Within r²SCAN, tetragonal NbRh₃Ga₂ in P4/mmm (lattice parameters set to VRh₃Ga₂ values) is found to have a theoretical band gap of 0.00 eV. tetragonal CaYSn₂ in P4/mmm was studied in GGA-PBEsol (remark: without LO-TO splitting), where its highest optical phonon frequency at Γ equals 203 cm^-1. Within rSCAN, B3PAsSb in Imm2 is found to have a CBM effective mass of 0.33 m₀. rhombohedral AlBN₂ in R3m (at 4.5 GPa) was studied in B1WC, where its theoretical band gap equals 4.40 eV. Within SCAN, tetragonal ordered CuIn₀.₅Al₀.₅Se₂ in I-42m is found to have a theoretical smallest direct gap of 0.396 eV. Within rVV10, monoclinic LaY₂F₃At₆ in Cm is found to have a volume of 31.2 Å³/atom. Within r²SCAN, tetragonal Zr₂Al in I4/mmm is found to have a ΔH_f of -0.32 eV/atom. Measurements on Ga0.25Al0.75N (alloy, wurtzite, P63mc) find a band gap of 5.25 eV (film, 300 K, deep-UV photoluminescence). orthorhombic ordered Ga₀.₂₅Al₀.₇₅N in Amm2 (-1% (001) biaxial strain) was studied in HSEsol, where its theoretical band gap equals 4.25 eV. Al2RuGa3 in R-3m (on the lattice of Mg2RuGa3) was studied in HSE12, where its density of electronic states g(E) within roughly 0.2 eV on either side of the Fermi level equals 0.395 states/eV per atom. hexagonal Hf₆PtAl₂ in P-62m ((11-20) in-plane biaxial strain of -3%, no out-of-plane cell relaxation) was studied in rMS-RPBEl, where its density of electronic states g(E) within roughly 0.2 eV on either side of the Fermi level equals 0.807 states/eV per atom, its E_strain equals 35.30 meV per atom and its average in-plane normal stress (+ tensile, − compressive) equals -9.883 GPa. Within r²SCAN+D3(BJ), SnF3 in C2/m is found to have an average first-shell bond length around the F site of 2.069 Å. hexagonal FrMnCl₃ in P6₃/mmc was studied in r²SCAN+rVV10 (remark: not the ground state; doubtful), where its hole eff. mass (directional harmonic avg.) equals 1.760 m₀. Within SCAN, tetragonal BiAlPAs in P-4m2 (remark: doubtful: it includes the strain energy of another functional's geometry) is found to have a ΔH_f of -0.03 eV/atom. Within mTASK, orthorhombic ordered Cs₀.₂K₀.₈Cl in Immm (remark: doubtful) is found to have a CBM effective mass of 0.92 m₀. Within HISS, tetragonal HfTiSi in P4/nmm (uniaxial [110] strain of +2.4%, laterally clamped) is found to have a density of electronic states g(E) within roughly 0.2 eV on either side of the Fermi level of 0.519 states/eV per atom, an E_strain of 6.311 meV per atom and a uniaxial stress (tension positive) of 5.297 GPa. SrCa4CdTe6 in C2/m was studied in GGA-PBEsol, where its speed of sound (shear waves, polycrystal) equals 2.128 km s⁻¹ and its Debye temperature Θ_D from the average sound velocity equals 223.4 K.